Simulation summary

Ca3Al3Sn2NbO14 [P321, No. 150] was studied in HSE06, where its computed band gap equals 4.86 eV. ordered GaAs0.125P0.375Sb0.5 [C2, No. 5] was studied in HSE06, where its computed band gap equals 1.44 eV. YTaN2O [Ima2, No. 46] was studied in PBEsol, where its computed band gap equals 1.04 eV. When YTaN2O (alloy, Pnma) is measured, the band gap is 2.1 eV (diffuse reflectance). LaYbH2O4 [Pm, No. 6] (-0.8% (100) biaxial strain) was studied in r2SCAN+rVV10 (remark: 4f levels left out), where its computed band gap equals 4.29 eV. 1T-NbSe2 [P-3m1] (+1.5% shear strain between [0001] and [11-20]) was studied in rev-vdW-DF2, where its computed band gap equals 0.00 eV. When unstrained NbSe2 (P63/mmc) is measured, the band gap is 0 eV (a metal, no gap). Within HSEsol, a 2D form of ordered CuBr0.5I0.5 is found to have a computed band gap of 2.90 eV. ordered HfS1.5Te0.5 [P3m1, No. 156] (at the lattice parameters of Pt2S3Te) was studied in HSE06+D3(BJ) (remark: doubtful: it relaxed to a cell whose proportions differ from the given one's by over 8%), where its computed band gap equals 0.00 eV. SrPbO3 (strontium plumbate) [Imma, No. 74] was studied in HSE06, where its computed band gap equals 1.06 eV. Experimentally, SrPbO3 (Pnma) has a band gap of 1.76 eV (optical). KInBiH [P3m1, No. 156] was studied in HSE06, where its computed band gap equals 0.58 eV. Na2MnSiSe4 [P-4] (+1% biaxial strain in the (100) plane, other dimensions held) was studied in PBEsol, where its computed band gap equals 1.08 eV. Within GW (G0W0@HSE06), ordered Hf0.5Zr0.25Ti0.25O2 [C2/m, No. 12] (+1.5% (001) biaxial strain) is found to have a computed band gap of 4.60 eV. Cu4ZrS4 [I-42m] was studied in OFR2, where its computed band gap equals 1.72 eV. Cu2MnSiS3Se [Cm, No. 8] (at the lattice parameters of Cu2CdSiS3Se) was studied in evGW0@r2SCAN, where its computed band gap equals 2.04 eV. AgCu2Br4 [P-42m, No. 111] (at a pressure of 1 GPa) was studied in vdW-DF-cx, where its computed band gap equals 0.00 eV. ordered Hg0.2Mg0.8Se0.2Te0.8 [Cm, No. 8] (at a pressure of 4.5 GPa) was studied in PBEsol, where its computed band gap equals 1.51 eV. Ba2SrZr2SnO9 [P-3m1, No. 164] was studied in evGW@r2SCAN, where its computed band gap equals 6.25 eV. RuRh2Al3 [P-3m1, No. 164] (at the lattice parameters of RuNi2Al3) was studied in HISS, where its computed band gap equals 0.00 eV. Within r2SCAN+D3(BJ), SnBr2I2 [C2/c, No. 15] (at a pressure of 1.5 GPa) is found to have a computed band gap of 2.23 eV. Rb2CaMgSb2 [P-4m2, No. 115] (uniaxially strained by -1% along [001]) was studied in evGW0@r2SCAN, where its computed band gap equals 2.24 eV. ordered PbSe0.5S1.5 [Pmc21, No. 26] was studied in HSE06, where its computed band gap equals 0.51 eV. Within HSE06, Hf5Al [P-62m, No. 189] is found to have a computed band gap of 0.00 eV. Within PBEsol, Ti2CrIr2CuGa2 [P-4m2, No. 115] (uniaxially strained by +1% along [100]) is found to have a computed band gap of 0.00 eV. Ba2NbSnO6 [P4/mmm, No. 123] was studied in AM05, where its computed band gap equals 0.00 eV. Within PBEsol+SOC, Mo3Al [Fm-3m, No. 225] is found to have a computed band gap of 0.00 eV. As measured, Mo3Al (Pm-3n) has a band gap of 0 eV (a metal, no gap). KTP-type RbTiPO5 (at a pressure of 10 GPa) was studied in DD-r2SCANH, where its computed band gap equals 6.15 eV. As measured, RbTiPO5 (Pna21) at ambient pressure has an optical gap of 3.44 eV (along a, polarized transmission). Within HSE06, CdB2GeO6 [R-3, No. 148] is found to have a computed band gap of 5.41 eV. Within LDA+U, C14H12CoN2O10 [P-1, No. 2] (remark: doubtful: the run may have ended in a false, metastable or unconverged electronic or spin state) is found to have a computed band gap of 0.26 eV. Hf6ZrTiN2 [P4/mmm] (P4/mmm order with 67% unlike pairs) was studied in HSE06, where its computed band gap equals 0.00 eV. Within r2SCAN+SOC, ordered In2Se0.5S0.5 [Amm2, No. 38] (+1.5% biaxial strain in (001), no Poisson relaxation) is found to have a computed band gap of 0.00 eV. Hf2CoNi3Si4 [Cm, No. 8] (shear strain of +0.75% between the [001] and [010] directions) was studied in LDA, where its computed band gap equals 0.00 eV. PbZnSe2 [I-42d] was studied in GW (G0W0@r2SCAN), where its computed band gap equals 1.57 eV. LiYTi2O6 [R3, No. 146] (uniaxially strained by -0.5% along [11-20]) was studied in HSE06, where its computed band gap equals 4.84 eV.